First-principles data

| Compound | Symmetry | Case | Functional | Remark | Result | observed |
|---|---|---|---|---|---|---|
| Zn2PBr | - | 2D sheet, bilayer, one layer rotated by 180°, Br directly above Zn | hybrid DFT (HSE06) | - | theoretical band gap 0.94 eV | - |
| rhombohedral Ta2N | R-3m | - | PET-OMat-S (machine-learned potential) | - | formation energy per atom -0.76 eV atom⁻¹ | Ta2N (phase not stated): formation enthalpy = -65.2 kcal/mol (298 K) |
| hexagonal WMoCo6 | P-6m2 | - | RPBE | - | magnetic moment per atom 0.24 μB/atom | - |
| hexagonal ZrWN2 | P-6m2 | - | PET-MAD-S 1.6 (machine-learned potential) | - | formation energy per atom -0.86 eV atom⁻¹ | - |
| Mg6SSe5 | Cm | - | PET-MAD-S 1.6 (machine-learned potential) | - | bulk modulus 49 GPa | - |
| orthorhombic Na2Mg2SbAs | Pmma | 1/1 SL | DFT (PBE) | doubtful: it includes the strain energy of another functional's geometry | formation energy per atom -0.57 eV atom⁻¹ | - |
| Pb2SiGeC4 | P3m1 | 1 + 1 superlattice | PBE+D3(BJ) | - | V/N 14.8 Å3/atom | - |
| SbGaSe2S | - | 2D sheet | DFT-LDA | - | theoretical direct band gap 1.190 eV | - |
| tetragonal Sr2Ca2As2O | I4/mmm | 1/1 SL | MACE-MPA-0+D3(BJ) (machine-learned potential) | - | elastic stiffness coefficient c44 29.22 GPa; max. Γ phonon freq. (computed cell) 358.1 1/cm; Poisson's ratio νH in the Hill approximation 0.252; speed of sound (longitudinal, polycrystalline) 5.048 km/s; shear sound speed (polycrystalline) 2.906 km/s; Debye temperature ΘD from the average sound velocity 326.5 K | - |
| Bi2S3 | - | sheet, two layers, parallel, S over a deeper S | revPBE+D3(BJ) | - | E_vac − E_CBM 5.17 eV | - |
| InGaTe2 | - | 2D sheet | PBE+D3(BJ) | - | formation energy per atom -0.20 eV atom⁻¹ | - |
| trigonal WMoSe2S2 | P3m1 | 4/4 SL | HSE03 | - | theoretical band gap 0.92 eV | WMoSe2S2 (alloy, P63/mmc): optical gap = 1.74 eV (nanostructure, UV-Vis absorbance) |
| triclinic ZrTiSi2N4O2 | P1 | 1/1 SL | SevenNet-l3i5 (machine-learned potential) | - | bulk modulus 102 GPa | - |
| TaSSe | - | 2D sheet, bilayer, 0° twist, Se atop Ta | PBE+D3(BJ) | - | cell parameter a 3.368 angstrom; average nearest-neighbour interatomic distance 2.512 angstrom; z_max − z_min of the atomic positions 9.400 angstrom; spacing d between monolayer centers in the bilayer 6.151 angstrom | - |
| trigonal Mg6O4SeS | P-3m1 | 2/2 SL | SevenNet-l3i5 (machine-learned potential) | - | V/N 12.9 Å3/atom | - |
| trigonal Mo2S3Se | P3m1 | - | PBE0@PBE | - | theoretical band gap 1.82 eV | Mo2S3Se (alloy, P63/mmc): optical gap = 1.79 eV (1 layer, photoluminescence) |